DFT (PBEsol) predicts that cubic CaZrF6 (Fm-3m) has a static dielectric constant of 6. HSE06 hybrid DFT predicts that SiO2 (Ama2) has a calculated smallest direct gap of 7.471 eV. In the lab, SiO2 (P42/mnm) shows an optical gap of 8.75 eV (single crystal, 290 K, optical absorption threshold). PET-OMAD-S (machine-learned potential) predicts that CuAu-type InGaP2 has a volume of 23 Å³ per atom. optB88-vdW predicts that BaSrTiTe4 (P2_1/m) has a mean electron effective mass of 1.25 electron masses. HISS predicts that GdCo2IrPt2 (Imma) (remark: doubtful) has an energy of mixing from GdIr3Pt2 and GdCo3Pt2 in the P6/mmm structure of -10.88 meV/atom. DFT (PBEsol) gives B2Al4P5As (P3m1) (biaxially strained by -0.75% in the (0001) plane) a lowest optical phonon at the zone centre (negative if imaginary) of 54.48 cm⁻¹. HSE06 hybrid DFT gives Na2BaSiTe4 (I-42m) (constrained to the Na2BaSiSe4 lattice) a calculated band gap of 1.4 eV. WC predicts that Nb2CSi (Pmm2) (constrained to the W2CSi lattice) has a density of states within about 0.2 eV of the Fermi level of 0.687 states/eV per atom and a mean Fermi velocity of 2.946 10⁵ m/s.